Calculated properties

1. CuAgZnBr4 (P1): PBEsol volume 26.9 Å3/atom
2. L10 CoPt (P4/mmm): WC magnetization M 1.09 μ_B/atom; vs lab value: net moment = 1.2 μB/atom
3. MgZnLa2Al2 (Immm): SOGGA formation enthalpy -0.25 eV/atom
4. Ti5WIr4 (P4/mmm): MACE-MPA-0 (machine-learned potential) formation enthalpy -0.70 eV/atom
5. Tl3SO3F3 (R3): PBEsol strong-absorption edge at α = 10 × 10⁴ cm⁻¹ 1.969 eV, spectral reflectance at 589 nm 16.26 %, real refractive index (589 nm) 2.086, k at 589 nm 0.664, real refractive index (193 nm) 1.968, k at 193 nm 0.941
6. FeCo6Ge (P-6m2): MS-PBEl magnetization M 1.44 μ_B/atom
7. La3BiSe2 (P-3m1), at 0.5 GPa: r2SCAN length of lattice vector a 4.446 Å, c-axis length 10.81 Å, calculated density 7.032 g/cc, average nearest-neighbor distance 3.110 Å, distance from bismuth to the closest atom in its first coordination shell 3.248 Å, maximum first-shell Bi–neighbour separation r_max 3.248 Å
8. Rh5Ni (P-3m1): SevenNet-l3i5 (machine-learned potential) formation enthalpy 0.03 eV/atom
9. Sr2ScPt4Ga3 (P-4m2): PBEsol length of lattice vector a 4.193 Å, c-axis length 11.24 Å, calculated density 10.16 g/cc, average nearest-neighbor distance 2.703 Å
10. Y2PdAu3Ga4 (P-4m2), keeping the Y2PdCu3Ga4 lattice: HSE12s theoretical band-gap energy 0.00 eV
11. Zn2CdHg2Se2Te3 (P1), P1 configuration, 54% heteroatomic pairs: r2SCAN0 (remark: doubtful: it includes the strain energy of another functional's geometry) total energy with respect to the Cm configuration with 54% unlike-atom pairs 0.063 meV per atom
12. C6H14N8NiO2 (P21/c), at 4 GPa: r2SCAN+rVV10 (remark: doubtful) directionally averaged hole effective mass (harmonic mean) 3.720 m0